First-principles data

Compound, Space group, Method, Remark, Result, experiment
FeAu2Ni, P4/mmm, MACE-MPA-0 (machine-learned potential), not the ground state, second-order elastic constant C44 81.38 GPa; Hill-averaged Poisson ratio 0.354; longitudinal sound speed in the polycrystalline material 3.965 km/s; vt (polycrystal) 1.884 km/s; ΘD (elastic) 256.2 K, -
Mo₂Nb, I4/mmm, PET-OMAD-S (machine-learned potential), -, second-order elastic constant C44 64.39 GPa; Hill-averaged Poisson ratio 0.342; longitudinal sound speed in the polycrystalline material 5.779 km/s; vt (polycrystal) 2.834 km/s; ΘD (elastic) 376.2 K, -
ordered HgS₀.₂Se₀.₄Te₀.₄, R3m, Stillinger-Weber (force field), -, second-order elastic constant C44 15.52 GPa; Hill-averaged Poisson ratio 0.349; longitudinal sound speed in the polycrystalline material 2.947 km/s; vt (polycrystal) 1.420 km/s; ΘD (elastic) 153.7 K, -
Al₂Bi₃Ga, P3m1, PET-MAD-S 1.6 (machine-learned potential), -, second-order elastic constant C44 20.35 GPa, -
In2AlN3, I-4m2, PET-OMat-S (machine-learned potential), -, second-order elastic constant C44 93.67 GPa; Hill-averaged Poisson ratio 0.287; empirical-model Hv 10.47 GPa; longitudinal sound speed in the polycrystalline material 6.278 km/s; vt (polycrystal) 3.434 km/s; ΘD (elastic) 472.4 K, -
C₂N₂Ta₃V, P3m1, PET-OMAD-S (machine-learned potential), -, second-order elastic constant C44 155.1 GPa; Hill-averaged Poisson ratio 0.254; longitudinal sound speed in the polycrystalline material 6.396 km/s; vt (polycrystal) 3.675 km/s; ΘD (elastic) 556.3 K, -
YSc2N3, I4/mmm, PW91, -, second-order elastic constant C44 144.3 GPa; Hill-averaged Poisson ratio 0.194; longitudinal sound speed in the polycrystalline material 8.568 km/s; vt (polycrystal) 5.282 km/s; ΘD (elastic) 743.3 K, -
NNb, Fm-3m, PBEsol, -, second-order elastic constant C44 79.75 GPa; Hill-averaged Poisson ratio 0.321; longitudinal sound speed in the polycrystalline material 7.830 km/s; vt (polycrystal) 4.022 km/s; ΘD (elastic) 612.6 K, "C44 = 117 GPa (295 K, neutron scattering), Poisson's ratio = 0.26 (sound velocity), Debye temperature = 363 K (calorimetric, heat capacity); NNb (hexagonal epsilon-NNb, P63/mmc): longitudinal speed of sound = 8.77 km/s (ceramic, 300 K, ultrasonic interferometry), transverse speed of sound = 4.91 km/s (ceramic, 300 K, ultrasonic interferometry)"
Al₃AsP₂, P3m1, GFN1-xTB (tight binding), -, second-order elastic constant C44 29.79 GPa, -
trigonal Te, P3₁21, PBE+D3(BJ), doubtful, second-order elastic constant C44 47.50 GPa; Hill-averaged Poisson ratio 0.232, "C44 = 31.3 GPa (single crystal, 295 K, sound velocity), Poisson's ratio = 0.33 (hexagonal)"
GaN₅Sc₂Y₂, R3m, PET-OMAD-S (machine-learned potential), -, second-order elastic constant C44 88.57 GPa; Hill-averaged Poisson ratio 0.284; longitudinal sound speed in the polycrystalline material 7.418 km/s; vt (polycrystal) 4.075 km/s; ΘD (elastic) 590.4 K, -
O₉TeW₂, P4/mmm, PET-OMat-S (machine-learned potential), -, second-order elastic constant C44 73.01 GPa; Hill-averaged Poisson ratio 0.220; longitudinal sound speed in the polycrystalline material 7.639 km/s; vt (polycrystal) 4.574 km/s; ΘD (elastic) 621.8 K, -